Calculated properties

[DFT (r2SCAN)] tetragonal ZrGa₂Al (No. 119), neutral zirconium vacancy, 36 atoms/cell: DOS within ~0.4 eV of EF = 0.312 states/eV per atom
[MACE-MPA-0 (machine-learned potential)] K3CrH6 (Fm-3m): vL (polycrystal) = 5.361 km s⁻¹, polycrystalline transverse sound velocity = 3.124 km s⁻¹, Debye temperature ΘD from the average sound velocity = 417.8 K
[r2SCAN+D3(BJ)-ATM] (001)-oriented orthorhombic Sc₂CuS surface (No. 63), t_film = 11.2 Å: DOS within ~0.2 eV of EF = 0.562 states/eV per atom
[hybrid DFT (HSE06)] Zr2IrP (P-1), Ti substituting for Zr (next to 3 Ir and 4 P), 1 in 16: DOS within ~0.4 eV of EF = 0.487 states/eV per atom
[TM] L12 PdCu3 (Pm-3m), Re substituting for Pd, 1 in 8 (remark: doubtful: it includes the strain energy of another functional's geometry): ΔE_sub = 2.56 eV
[r2SCAN+rVV10] rhombohedral Ag₃VS₃Se (No. 160), silver-site cadmium, 1 out of 12 (remark: doubtful: it includes the strain energy of another functional's geometry): ΔE_sub = -0.60 eV
[DFT (r2SCAN)] TiNiSi₂, (100)-oriented film, ca. 11 Å thick, in the ordered crystal's own setting, outermost Ti sites occupied by Ta: DOS within ~0.2 eV of EF = 0.601 states/eV per atom
[DFT (PBEsol)] Ta₈Pd, (100)-oriented film, thickness ~10 Å, Ti replacing the outermost Ta atoms: DOS within ~0.2 eV of EF = 1.183 states/eV per atom, near-EF spin polarization = 4.62 %
[hybrid DFT (HSE06)] orthorhombic Ti₄Pt₃NiGe₄ (No. 38), germanium-site antimony (next to 4 Pt), 1 out of 8: calculated largest energy gap near the Fermi level = 0.853 eV, calculated energy gap between occupied and unoccupied states = 0.000 eV
[DFT (PBEsol)] Zr7TaHg8 (Fmmm), close pair: DOS within ~0.4 eV of EF = 0.868 states/eV per atom, pair interaction energy (negative = attractive) = -0.065 eV
[DFT (r2SCAN)] rhombohedral ordered Cd₀.₈Hg₀.₂S₀.₄Se₀.₆ (No. 160): calculated Eg = 0.47 eV
[MS1] WPd2Ag (P4/mmm), (110) surface, 7.9 Å film: DOS within ~0.2 eV of EF = 0.594 states/eV per atom
[DFT (r2SCAN)] Co₃PtNi₂, (001)-oriented film, thickness ~10 Å, Ru replacing the outermost Co atoms: WF = 4.91 eV
[MS0] monoclinic BaSrLaTaO₆ (No. 8) (remark: doubtful: the cell and its end members may not have kept one structure): mixing enthalpy with respect to C2/m Ba₂LaTaO₆ and C2/m Sr₂LaTaO₆ = 4.542 meV per atom
[DD-r2SCANH] rhombohedral Ge₁₃Si (No. 146): calculated largest energy gap near the Fermi level = 0.773 eV, calculated energy gap between occupied and unoccupied states = 0.773 eV
[DFT (r2SCAN)] Ag2HgGeTe4 (I-4), neutral Hg vacancy, 32-atom cell: mean outward NN displacement Δr around the defect = -0.288 Å, max. displacement of host atoms = 0.297 Å
[DFT (PBEsol)] (010)-oriented monoclinic fergusonite LuNbO₄ surface, t_film = 10.8 Å: calculated direct band gap = 3.403 eV
[MEAM (force field)] (001)-oriented tetragonal Mn₃Fe₄ surface (No. 139), t_film = 9.8 Å: surface energy σ = 1.87 J m⁻²
[TASK] Hf₃S₂SeTe₃, nanosheet: conduction band minimum below the vacuum level = 4.20 eV
[DFT (PBEsol)] hexagonal YTlSeTe (No. 187), neutral selenium vacancy, 32 atoms/cell: calculated largest energy gap near the Fermi level = 0.453 eV, calculated energy gap between occupied and unoccupied states = 0.250 eV
[DFT (r2SCAN)] monoclinic AgSn₂Sb₃ (No. 9), tin-site silicon (site 2 of 2), 1 out of 12: unit-cell parameter a = 7.876 Å, b lattice parameter = 13.74 Å, lattice constant c = 7.884 Å, average distance from the impurity site to the 4 nearest atoms = 2.637 Å, per-atom volume change ΔV/V0 = -1.526 %
[DFT (PBEsol)] rhombohedral Zr₆Ti₁₂O (No. 166): incompressibility = 114 GPa
[r2SCAN+D3(BJ)-ATM] orthorhombic ordered Cs₀.₇₅K₀.₂₅Cl (No. 65), neutral cesium-on-potassium antisite, 32-atom cell, chemical potentials of the pure elements: formation energy E_f = -0.13 eV
[r2SCAN+D3(BJ)-ATM] scheelite-type LuVO₄, vanadium-site lanthanum, with 12.5% lanthanum (remark: doubtful: the cell's symmetry or starting geometry may have kept it from a lower structure): calculated largest energy gap near the Fermi level = 2.210 eV, calculated energy gap between occupied and unoccupied states = 0.108 eV [experiment: undoped LuVO4 (I41/amd): band gap 3.76 eV (optical absorption)]